Calculated properties

Formula, Symmetry, System, measured, Method, Remark, Result
radium lead telluride Ra5Pb2Te4, No. 166, -, -, optB86b-vdW, -, volume 44.5 Å^3/atom
sodium iron chloride NaFe2Cl8, No. 12, -, -, the RPA on the spins' coupling (on r2SCAN+U's orbitals), too small to rank the orders, E_AFM − E_FM (RPA) -2 meV per magnetic atom
Lu-Y-Mn compound LuYMn4, No. 119, -, -, GGA-PBEsol, -, volume 15.4 Å^3/atom
La3V4O12, I4/mmm, "double counting: following, bands: r2scan, kelvin: 600", -, r2SCAN+DMFT at 600 K, -, magnetic-ion PDOS normalized to the total DOS at the poorer DMFT gap edge (0 when the gap is absent or determined by a wide band) 0.00 %
Mn-Ir compound Mn2Ir, No. 63, -, -, r²SCAN, -, maximum atomic magnetic moment μ_max 3.68 Bohr magnetons; net magnetization 0.00 T; modulus of the electron spin polarization P(E_F) 0.00 %; E(lowest non-FM order) − E(FM) -404.4 meV per magnetic atom
V-Sn compound V3Sn, No. 223, -, volume 15.39 Å³/atom (diffraction), r²SCAN, -, volume 15.9 Å^3/atom
perovskite BaZrS3, No. 62, -, "band gap 1.92 eV (single crystal, 295 K, band-to-band photoluminescence)", G0W0 with spin-orbit coupling, -, calculated E_gap 1.90 eV
hafnium tin telluride HfSnTe3, No. 148, -, -, r²SCAN, -, calculated E_g^dir 0.74 eV
Sc2InN3, C2/m, -, -, r²SCAN, -, ΔE_f -1.40 eV atom⁻¹
yttrium carbide Y5C, No. 187, -, -, r²SCAN, -, ΔE_f -0.02 eV atom⁻¹
Mg-Hf-Ir-Al compound MgHfIrAl, No. 216, -, -, HSE, -, calculated E_g^dir 1.95 eV; calculated energy gap including spin-orbit interaction 1.53 eV
lanthanum beryllium silicide LaBeSi2, No. 164, -, -, r²SCAN, -, ΔE_f -0.36 eV atom⁻¹
Ti2NiGe2, Immm, -, -, r²SCAN, -, volume 14.8 Å^3/atom
thulium sulfide Tm2S3, No. 10, -, -, G₀W₀@r2SCAN, 4f levels left out, lowest direct E_g^QP (G0W0 from r2SCAN) 2.85 eV; G₀W₀/r²SCAN gap difference E_g(direct) − E_g(fundamental) 0.03 eV
PdS2O7 (100) surface, No. 63, -, -, r2SCAN+rVV10, -, ionisation energy 7.25 eV
NbN, P-62m, (11-22) surface, -, r²SCAN, -, surface energy γ 2.54 J/m2
Y-Co-Zn compound YCoZn4, No. 160, -, -, r²SCAN, the magnetic order is undecided, net magnetic moment μ 0.00 Bohr magnetons per atom
LiCoTe, P4/nmm, -, -, r²SCAN, -, ΔE_f -0.41 eV atom⁻¹
barium antimonide Ba3Sb2, No. 62, -, -, r2SCAN+rVV10, -, net magnetic moment μ 0.00 Bohr magnetons per atom
indium tungsten nitride InW2N5, No. 66, -, -, r²SCAN, -, D_calc 5.52 g/cm³; energy relative to competing phases 145 meV atom⁻¹; crystal binding energy relative to isolated atoms 5.52 eV atom⁻¹
Nb-Co-Pt compound NbCo2Pt, No. 139, -, -, r²SCAN, -, volume 13.9 Å^3/atom
Ba3Sb2P4, No. 2, -, -, r²SCAN, -, calculated E_gap 0.00 eV
aluminum hafnium vanadium oxide AlHfVO6, No. 19, -, -, r²SCAN, -, volume 9.8 Å^3/atom
Zr-Ir-Sn compound Zr2IrSn, No. 2, -, -, r²SCAN, -, net magnetic moment μ 0.00 Bohr magnetons per atom